Compound; Space group; Case; Method; Remark; Cell volume per atom [A^3/atom]; expt.
Nb3MoCo2Cu2; P4mm; -; SevenNet-l3i5 (machine-learned potential); -; 14.3; -
C7H9NO2Se; P1; -1.2% uniaxial strain along [001]; HSE06+D3; -; 9.9; -
BiLaO4; C2/c, #15; -0.5% uniaxial deformation along [010]; MACE-MPA-0 (machine-learned potential); -; 15.2; -
Ag2As2Ba; I4/mmm, #139; at 4 GPa; PBEsol; -; 21.5; Ag2As2Ba (I4/mmm) at ambient pressure: volume 23.02 Å³/atom (295 K, diffraction)
CrO6RbTe; P312, #149; at 5 GPa; PBEsol; -; 14.2; -
Au3Cd; I4/mmm, #139; -1% uniaxial deformation along [110]; PET-OMat-S (machine-learned potential); -; 18.5; unstrained Au3Cd (P4/mmm): volume 17.46 Å³/atom (diffraction)
O4Pb2Ti; I4/mmm, #139; -; TM; -; 14.1; -
K2NaFeBr6; Fm-3m; -; PET-OMat-S (machine-learned potential); not the ground state; 32.4; -